DFT results

According to PET-OMat-S (machine-learned potential), Nb3Co8Ni [P3m1] (at 12 GPa) has a volume of 12 A^3/atom.
According to PET-MAD-S 1.6 (machine-learned potential), CaCu2SiSe3Te [Cm, No. 8] (ordered, space group Cm, 54% unlike pairs) has a volume of 24 A^3/atom.
According to DFT-PBEsol, the iridium nickel silicide Ir3NiSi2 [I-42d, No. 122] has a volume of 14 A^3/atom.
At the DFT-PBEsol level, the cadmium niobium oxide CdNb2O6 [C2/m, No. 12] (-1.2% isotropic strain within the (001) plane) shows a volume of 13 A^3/atom.
At the DFT-r2SCAN level, the Zr-Ru-Fe-Sn compound ZrRuFeSn [P42/mmc, No. 131] shows a volume of 16 A^3/atom.
At the PET-OMAD-S (machine-learned potential) level, the tantalum cobalt nickel silicide Ta2Co3NiSi6 [R3m, No. 160] shows a volume of 14 A^3/atom.
At the PET-OMat-S (machine-learned potential) level, the Ru-Ni-Al compound Ru3NiAl6 [Amm2, No. 38] shows a volume of 14 A^3/atom.
According to DFT-PBEsol, the lanthanum aluminum hafnium oxide LaAlHfO5 [C2/c, No. 15] has a volume of 13 A^3/atom.
At the DFT-PBEsol level, BaSi2 [P4332] (+2.4% biaxial strain in the (001) plane) shows a volume of 25 A^3/atom. Measurements on unstrained BaSi2 (P-3m1) find a volume of 25.20 Å³/atom (diffraction).
At the DFT-PBEsol level, the Pt-Cu-In compound PtCu6In [P-6m2, No. 187] (under 10 GPa pressure) shows a volume of 12 A^3/atom.
According to DFT-r2SCAN, AuIn2 [Pnma] (-1% biaxial strain in the (001) plane) has a volume of 22 A^3/atom. In the lab, unstrained AuIn2 (Fm-3m) shows a volume of 22.91 Å³/atom (diffraction).
According to DFT-r2SCAN, the Ag-Cu compound AgCu8 [P-31m, No. 162] has a volume of 12 A^3/atom.
According to DFT-r2SCAN, the Sr-In-La compound Sr4In5La [P4/mmm, No. 123] has a volume of 33 A^3/atom.
At the DFT-PBEsol level, the strontium lanthanum copper germanide SrLaCu2Ge12 [I4/mmm, No. 139] (+1% isotropic strain within the (100) plane) shows a volume of 20 A^3/atom.
At the PET-OMat-S (machine-learned potential) level, Hf2TaCo9 [R-3m] shows a volume of 13 A^3/atom.
According to PET-MAD-S 1.6 (machine-learned potential), SrCuAsF [P4/nmm] has a volume of 18 A^3/atom.
At the DFT-PBEsol level, the iron cobalt antimonide FeCo6Sb [P4/mmm, No. 123] shows a volume of 11 A^3/atom.
At the MS-B86bl level, the Ti-Ir-Ga compound TiIrGa [P63/mmc, No. 194] shows a volume of 15 A^3/atom.
According to r²SCAN+D3(BJ), C6H8N10O10 [P-1] (at 3 GPa) has a volume of 9 A^3/atom. In experiments on C6H8N10O10 (P-1) at ambient pressure, the volume is 10.11 Å³/atom (173 K, diffraction).
At the N12 level, InAlAsSb [Pmmn, No. 59] shows a volume of 22 A^3/atom.
According to PET-OMat-S (machine-learned potential), the Sc-Cu compound Sc3Cu [Cmcm, No. 63] has a volume of 21 A^3/atom.
At the DFT-r2SCAN level, the nickel silicide Ni2Si3 [P-4c2, No. 116] shows a volume of 13 A^3/atom.
At the PET-OMAD-S (machine-learned potential) level, the mercury beryllium telluride Hg3BeTe4 [R3m, No. 160] shows a volume of 31 A^3/atom.
According to DFT-r2SCAN, Mg2Hf2SbAs [Cmcm] (-1% biaxial strain in the (001) plane) has a volume of 21 A^3/atom.
At the PET-OMAD-S (machine-learned potential) level, Pt6GeSi2 [Fmmm, No. 69] (+0.8% isotropic strain within the (001) plane) shows a volume of 16 A^3/atom.
According to BLYP, Cr [Im-3m] has a volume of 12 A^3/atom. When Cr (Im-3m) is measured, the volume is 11.99 Å³/atom (diffraction).
At the SevenNet-l3i5 (machine-learned potential) level, Sr2Ag2CoO2Se2 [I4/mmm] shows a volume of 19 A^3/atom.
At the DFT-PBEsol level, the cadmium mercury sulfide CdHgS2 [R3m, No. 160] (+1.5% isotropic strain within the (10-10) plane) shows a volume of 25 A^3/atom.
At the HSE03 level, the molybdenum gallium carbide Mo3GaC2 [P63/mmc, No. 194] shows a volume of 12 A^3/atom.
At the DFT (LDA) level, GeF4 [I-43m, No. 217] (under 2 GPa pressure) shows a volume of 13 A^3/atom.
At the DFT-PBEsol level, the yttrium scandium oxide Y2Sc2O [P4/mmm, No. 123] (under 8 GPa pressure) shows a volume of 19 A^3/atom.
According to EAM (force field), the Pd-Co-Ni compound PdCoNi4 [Pmmm, No. 47] has a volume of 12 A^3/atom.